Relaxed structures from a DFT study of F on S's site in PbS (Fm-3m)

They can include metastable forms and reference structures, such as a clean host or a free molecule. Learned potentials proposed many of the starting structures, and made any amorphous part.

A periodic cell (FPb27S26, charge +1), relaxed in r2SCAN+rVV10:
54
Lattice="8.9129 0 -8.9129 0 8.9129 -8.9129 8.9129 8.9129 0" pbc="T T T"
S 8.917 8.887 -14.851
Pb 17.799 14.864 -14.861
Pb 14.871 17.799 -14.861
Pb 14.788 11.909 -14.836
Pb 11.906 14.835 -14.831
S 14.85 14.855 -14.837
F 12.288 12.283 -14.462
S 8.934 5.95 -11.878
Pb 5.97 5.967 -11.855
Pb 11.887 5.973 -11.855
S 5.961 8.929 -11.865
Pb 8.911 8.907 -11.888
S 11.903 8.909 -11.896
Pb 5.959 11.889 -11.868
S 8.94 11.894 -11.872
Pb 11.901 11.908 -11.947
S 14.874 11.897 -11.865
Pb 17.785 11.882 -11.895
S 11.904 14.852 -11.891
Pb 11.878 17.799 -11.867
Pb 11.869 8.877 -8.961
Pb 8.858 11.869 -8.966
Pb 14.843 11.882 -8.953
S 8.916 2.972 -8.912
Pb 8.907 5.936 -8.917
S 11.89 5.932 -8.899
S 5.948 5.95 -8.892
S 2.976 8.885 -8.91
Pb 5.938 8.907 -8.914
S 8.916 8.911 -8.911
S 14.855 8.921 -8.895
S 5.953 11.895 -8.886
S 11.9 11.874 -8.895
S 8.916 14.851 -8.911
Pb 11.877 14.863 -8.939
Pb 8.849 2.957 -5.969
Pb 2.958 8.87 -5.953
Pb 8.865 8.876 -5.956
Pb 11.805 11.824 -6.02
S 6.105 2.969 -5.938
S 8.927 5.935 -5.937
Pb 5.97 5.972 -5.938
S 2.972 6.131 -5.943
S 5.932 8.911 -5.923
S 11.888 8.917 -5.941
S 8.94 11.876 -5.926
S 5.961 5.949 -2.952
Pb 8.901 5.951 -2.968
Pb 5.943 8.904 -2.97
S 8.931 8.92 -2.971
S 2.975 2.968 -2.813
Pb 2.942 2.957 -0.067
Pb 5.944 5.951 -0.013
Pb 8.896 8.901 -0.015

A periodic cell (FPb27S26, charge +1), relaxed in r2SCAN+rVV10 with forces of up to 0.10 eV/Å left:
54
Lattice="8.9129 0 -8.9129 0 8.9129 -8.9129 8.9129 8.9129 0" pbc="T T T"
Pb 11.902 11.934 -17.737
F 11.937 12.368 -15.316
S 8.899 8.897 -14.879
Pb 11.904 14.81 -14.888
S 14.851 14.842 -14.875
Pb 8.905 5.962 -14.849
Pb 14.881 17.786 -14.845
S 8.914 5.938 -11.912
Pb 11.9 5.949 -11.863
Pb 5.962 5.95 -11.872
Pb 2.985 8.886 -11.855
S 5.935 8.916 -11.897
Pb 8.918 8.899 -11.876
S 11.886 8.878 -11.89
S 8.893 11.886 -11.902
S 14.851 11.887 -11.89
S 11.885 14.834 -11.904
Pb 8.926 14.865 -11.877
Pb 8.927 2.967 -11.84
Pb 5.975 11.882 -11.828
Pb 11.902 11.874 -11.82
S 11.869 11.882 -9.058
Pb 5.981 2.976 -8.928
S 8.88 2.98 -8.919
S 5.927 5.946 -8.925
S 11.868 5.949 -8.935
Pb 2.985 5.976 -8.941
Pb 8.904 5.963 -8.931
Pb 0.01 8.912 -8.92
S 2.958 8.901 -8.917
Pb 5.952 8.907 -8.919
S 8.9 8.923 -8.931
Pb 11.893 8.894 -8.925
S 14.842 8.921 -8.922
S 5.923 11.893 -8.913
Pb 8.901 11.885 -8.941
S 8.901 14.855 -8.937
S 6.033 2.961 -5.956
S 8.91 5.925 -5.972
S 2.968 6.109 -5.965
S 5.94 8.894 -5.958
S 11.882 8.945 -5.955
S 8.833 11.876 -5.953
Pb 2.99 2.905 -5.863
Pb 8.861 2.963 -5.933
Pb 5.98 5.965 -5.934
Pb 2.984 8.856 -5.936
Pb 8.911 8.875 -5.937
Pb 6.011 11.882 -5.935
S 2.965 2.954 -3.009
S 5.94 5.939 -2.988
Pb 5.966 8.906 -2.961
S 8.917 8.916 -2.995
Pb 5.976 5.968 -0.015

A periodic cell (FPb64S63, charge +1), relaxed in r2SCAN+rVV10:
128
Lattice="-11.8838 0 11.8838 0 11.8838 11.8838 -11.8838 11.8838 0" pbc="T T T"
Pb -5.946 2.981 2.98
S -2.775 2.98 2.981
Pb -0.021 2.977 2.973
Pb -8.904 5.94 2.979
S -5.951 5.937 2.984
Pb -11.901 8.924 2.976
S -8.904 9.107 2.98
Pb -14.843 11.868 2.977
S -11.895 11.873 2.977
Pb -8.908 11.864 2.977
Pb -8.903 2.98 5.937
S -5.943 2.983 5.941
S -8.9 5.936 5.933
S -11.871 8.923 5.949
S -14.842 11.895 5.95
S -8.899 11.884 5.941
S -11.88 14.867 5.946
Pb -11.871 5.952 5.95
Pb -5.931 5.952 5.952
S -2.957 5.951 5.951
Pb -0.001 5.957 5.953
Pb -14.843 8.924 5.956
Pb -8.904 8.932 5.966
S -5.931 8.925 5.953
Pb -17.814 11.897 5.953
Pb -11.88 11.887 5.952
Pb -5.928 11.883 5.957
Pb -14.836 14.864 5.967
S -8.897 14.869 8.838
Pb -11.9 2.977 8.922
S -11.872 5.949 8.922
Pb -14.845 5.955 8.923
Pb -8.905 5.968 8.931
S -5.933 5.951 8.927
Pb -17.812 8.924 8.925
S -14.845 8.922 8.922
Pb -11.881 8.921 8.918
S -8.903 8.924 8.924
Pb -5.929 8.923 8.924
S -2.962 8.921 8.922
Pb -20.791 11.868 8.925
S -17.818 11.895 8.925
Pb -14.846 11.887 8.921
S -11.873 11.894 8.918
Pb -8.907 11.886 8.911
S -5.937 11.896 8.925
Pb -2.966 11.885 8.918
Pb -17.8 14.864 8.932
S -14.842 14.864 8.926
Pb -11.883 14.861 8.908
Pb -14.846 17.839 8.922
S -11.872 17.83 8.921
S -8.902 2.98 9.108
Pb -14.846 2.978 11.868
S -11.891 2.978 11.877
Pb -8.912 2.977 11.863
S -14.846 5.95 11.895
S -8.902 5.943 11.881
Pb -17.817 5.952 11.896
Pb -11.883 5.954 11.885
Pb -5.931 5.956 11.883
Pb -20.792 8.925 11.867
S -17.819 8.924 11.897
Pb -14.849 8.921 11.886
S -11.875 8.919 11.893
Pb -8.908 8.912 11.884
S -5.938 8.923 11.897
Pb -2.968 8.918 11.885
S -20.791 11.873 11.873
Pb -17.816 11.887 11.888
S -14.85 11.894 11.895
Pb -11.881 11.889 11.886
S -8.908 11.897 11.896
Pb -5.938 11.89 11.891
S -2.966 11.891 11.892
Pb -0.005 11.879 11.879
S -17.822 14.867 11.887
Pb -14.861 14.862 11.885
S -11.869 14.861 11.899
Pb -8.912 14.86 11.852
S -5.949 14.864 11.908
S -14.847 17.83 11.896
Pb -11.88 17.83 11.887
S -8.905 17.815 11.902
S -11.877 20.802 11.89
S -11.887 5.943 14.866
Pb -14.836 5.968 14.863
S -8.898 8.831 14.869
Pb -17.802 8.932 14.864
S -14.843 8.924 14.864
Pb -11.884 8.912 14.859
S -17.827 11.884 14.869
Pb -14.857 11.886 14.861
S -11.873 11.896 14.86
Pb -8.908 11.855 14.86
S -5.955 11.903 14.866
Pb -17.874 14.886 14.887
S -14.929 14.87 14.871
Pb -11.917 14.86 14.856
S -8.871 14.893 14.896
Pb -20.767 17.785 14.885
S -17.819 17.836 14.872
Pb -14.848 17.838 14.863
S -11.866 17.815 14.863
Pb -17.815 20.805 14.864
S -14.842 20.809 14.864
F -20.458 15.179 15.192
Pb -14.844 8.923 17.838
S -11.87 8.923 17.83
S -14.843 11.896 17.831
Pb -11.877 11.89 17.83
S -8.902 11.903 17.813
Pb -20.765 14.886 17.781
S -17.811 14.87 17.84
Pb -14.847 14.864 17.837
S -11.86 14.864 17.819
S -20.78 17.836 17.833
S -14.84 17.834 17.834
Pb -20.787 20.805 17.836
S -17.816 20.811 17.836
Pb -17.799 17.851 17.852
Pb -11.883 8.918 20.8
S -11.876 11.891 20.802
Pb -17.814 14.864 20.805
S -14.841 14.863 20.811
Pb -20.788 17.838 20.804
S -17.818 17.834 20.811
S -20.787 20.809 20.809

A periodic cell (FPb27S26, charge +1), relaxed in HSE06:
54
Lattice="8.9129 0 -8.9129 0 8.9129 -8.9129 8.9129 8.9129 0" pbc="T T T"
Pb 17.807 14.876 -14.864
Pb 14.878 17.801 -14.866
S 8.918 8.889 -14.849
Pb 14.824 11.919 -14.83
Pb 11.912 14.872 -14.826
S 14.859 14.858 -14.836
F 12.31 12.296 -14.44
S 8.933 5.95 -11.878
Pb 5.965 5.967 -11.859
S 5.964 8.929 -11.862
Pb 8.908 8.904 -11.886
S 11.903 8.909 -11.884
Pb 5.965 11.885 -11.861
S 8.941 11.893 -11.867
Pb 11.907 11.918 -11.909
S 14.883 11.896 -11.856
Pb 17.787 11.878 -11.89
S 11.903 14.856 -11.881
Pb 11.873 17.801 -11.86
Pb 11.88 5.983 -11.849
Pb 11.867 8.875 -8.959
Pb 8.853 11.873 -8.971
Pb 14.849 11.878 -8.95
S 8.92 2.973 -8.908
Pb 8.906 5.941 -8.919
S 11.89 5.938 -8.897
S 5.948 5.951 -8.893
S 2.977 8.887 -8.91
Pb 5.939 8.905 -8.917
S 8.919 8.912 -8.909
S 14.859 8.918 -8.897
S 5.959 11.894 -8.885
S 11.9 11.873 -8.884
S 8.915 14.856 -8.912
Pb 11.873 14.876 -8.931
Pb 11.772 11.79 -6.052
Pb 8.79 2.961 -5.968
Pb 2.956 8.812 -5.955
Pb 8.867 8.874 -5.958
S 6.073 2.966 -5.936
S 8.93 5.94 -5.937
Pb 5.977 5.982 -5.945
S 2.976 6.106 -5.939
S 5.943 8.91 -5.923
S 11.893 8.926 -5.936
S 8.949 11.875 -5.927
S 5.957 5.945 -2.956
Pb 8.895 5.948 -2.971
Pb 5.935 8.899 -2.977
S 8.929 8.917 -2.967
S 2.977 2.965 -2.846
Pb 2.943 2.962 -0.126
Pb 5.941 5.948 -0.018
Pb 8.892 8.9 -0.02

A periodic cell (FPb27S26, net moment 1 μB), relaxed in HSE06:
54
Lattice="8.9129 0 -8.9129 0 8.9129 -8.9129 8.9129 8.9129 0" pbc="T T T"
S 8.921 8.879 -14.854
Pb 14.858 17.818 -14.861
Pb 14.821 11.918 -14.831
Pb 11.915 14.833 -14.823
S 14.869 14.88 -14.827
F 12.378 12.35 -14.376
Pb 5.968 5.975 -11.855
S 8.938 5.957 -11.874
Pb 11.888 5.963 -11.864
S 5.972 8.926 -11.854
Pb 8.913 8.92 -11.9
S 11.914 8.906 -11.885
S 8.939 11.896 -11.87
Pb 11.908 11.918 -11.915
S 11.913 14.88 -11.873
Pb 11.878 17.816 -11.882
S 14.893 11.904 -11.847
Pb 8.858 11.876 -8.965
S 8.908 2.965 -8.92
Pb 8.909 5.94 -8.916
S 11.894 5.935 -8.899
Pb 14.839 5.943 -8.923
S 5.953 5.959 -8.889
S 2.973 8.878 -8.91
Pb 5.926 8.922 -8.912
S 8.914 8.902 -8.915
Pb 11.865 8.886 -8.94
S 14.858 8.913 -8.89
S 5.955 11.897 -8.887
S 11.908 11.871 -8.887
Pb 14.822 11.882 -8.939
S 8.912 14.85 -8.915
Pb 11.871 14.856 -8.926
Pb 8.855 2.955 -6.011
Pb 2.943 8.854 -5.97
Pb 8.885 8.886 -5.961
Pb 11.823 11.812 -6.003
Pb 8.901 14.856 -5.954
S 6.089 2.98 -5.914
S 8.929 5.937 -5.934
Pb 5.963 5.963 -5.938
S 2.988 6.117 -5.929
S 5.943 8.906 -5.912
S 11.901 8.911 -5.928
S 8.949 11.874 -5.918
Pb 5.946 2.979 -2.969
Pb 8.905 5.943 -2.986
Pb 5.938 8.907 -2.976
S 8.938 8.913 -2.969
Pb 8.887 11.882 -3.006
S 5.97 5.966 -2.944
S 2.998 2.978 -2.833
Pb 2.902 2.958 -0.064
Pb 8.886 8.897 -0.025

A periodic cell (FPb27S26, charge +1), relaxed in DD-RSH-CAM:
54
Lattice="8.9129 0 -8.9129 0 8.9129 -8.9129 8.9129 8.9129 0" pbc="T T T"
S 8.918 8.886 -14.85
Pb 17.81 14.874 -14.865
Pb 14.875 17.803 -14.866
Pb 14.808 11.921 -14.827
Pb 11.914 14.858 -14.825
S 14.86 14.859 -14.834
F 12.33 12.315 -14.421
S 8.934 5.949 -11.88
Pb 5.966 5.969 -11.859
Pb 11.879 5.979 -11.853
S 5.964 8.931 -11.862
Pb 8.907 8.904 -11.886
S 11.905 8.907 -11.886
Pb 5.963 11.884 -11.863
S 8.941 11.893 -11.871
Pb 11.911 11.92 -11.925
S 14.885 11.897 -11.854
Pb 17.791 11.878 -11.892
S 11.905 14.857 -11.881
Pb 11.873 17.802 -11.863
Pb 11.867 8.876 -8.956
Pb 8.853 11.874 -8.972
S 8.918 2.972 -8.909
Pb 8.904 5.941 -8.921
S 11.89 5.937 -8.897
S 5.946 5.951 -8.892
S 2.977 8.885 -8.91
Pb 5.939 8.904 -8.918
S 8.92 8.912 -8.908
S 14.858 8.918 -8.897
S 5.955 11.894 -8.885
S 11.898 11.872 -8.886
Pb 14.847 11.878 -8.947
S 8.916 14.857 -8.911
Pb 11.872 14.874 -8.928
Pb 11.772 11.788 -6.052
Pb 8.795 2.96 -5.97
Pb 2.954 8.823 -5.957
Pb 8.869 8.875 -5.958
S 6.075 2.964 -5.936
S 8.931 5.939 -5.937
Pb 5.973 5.978 -5.946
S 2.976 6.113 -5.939
S 5.94 8.908 -5.921
S 11.894 8.92 -5.935
S 8.947 11.874 -5.929
S 5.957 5.944 -2.956
Pb 8.896 5.948 -2.971
Pb 5.937 8.898 -2.975
S 8.93 8.917 -2.968
S 2.977 2.963 -2.844
Pb 2.941 2.961 -0.121
Pb 5.941 5.948 -0.017
Pb 8.89 8.898 -0.022

A periodic cell (FPb27S26, net moment 1 μB), relaxed in DD-RSH-CAM:
54
Lattice="8.9129 0 -8.9129 0 8.9129 -8.9129 8.9129 8.9129 0" pbc="T T T"
S 8.922 8.878 -14.854
Pb 14.86 17.817 -14.861
Pb 14.804 11.92 -14.827
Pb 11.917 14.818 -14.821
S 14.869 14.881 -14.826
F 12.389 12.361 -14.365
Pb 5.969 5.976 -11.855
S 8.939 5.957 -11.875
Pb 11.888 5.964 -11.863
S 5.971 8.928 -11.855
Pb 8.912 8.919 -11.9
S 11.914 8.907 -11.887
Pb 5.949 11.893 -11.879
S 8.944 11.896 -11.874
Pb 11.913 11.92 -11.931
S 11.914 14.881 -11.873
Pb 11.879 17.815 -11.88
S 14.895 11.905 -11.846
Pb 8.855 11.876 -8.967
S 8.907 2.965 -8.921
Pb 8.908 5.94 -8.917
S 11.893 5.934 -8.895
Pb 14.839 5.943 -8.923
S 5.952 5.959 -8.888
S 2.973 8.876 -8.909
Pb 5.926 8.921 -8.912
S 8.914 8.902 -8.915
Pb 11.865 8.884 -8.942
S 14.856 8.913 -8.889
S 5.952 11.897 -8.882
S 11.906 11.87 -8.895
Pb 14.824 11.882 -8.939
S 8.913 14.85 -8.915
Pb 11.871 14.856 -8.927
Pb 8.863 2.954 -6.009
Pb 2.942 8.868 -5.97
Pb 8.882 8.884 -5.961
Pb 11.821 11.812 -6.005
Pb 8.901 14.856 -5.954
S 6.089 2.979 -5.916
S 8.933 5.936 -5.934
Pb 5.965 5.964 -5.938
S 2.988 6.121 -5.928
S 5.94 8.908 -5.912
S 11.901 8.902 -5.929
S 8.941 11.872 -5.92
Pb 8.905 5.944 -2.986
Pb 5.939 8.908 -2.975
S 8.939 8.913 -2.97
Pb 8.886 11.883 -3.005
S 5.969 5.965 -2.945
S 2.997 2.977 -2.832
Pb 2.904 2.957 -0.056
Pb 8.884 8.897 -0.026
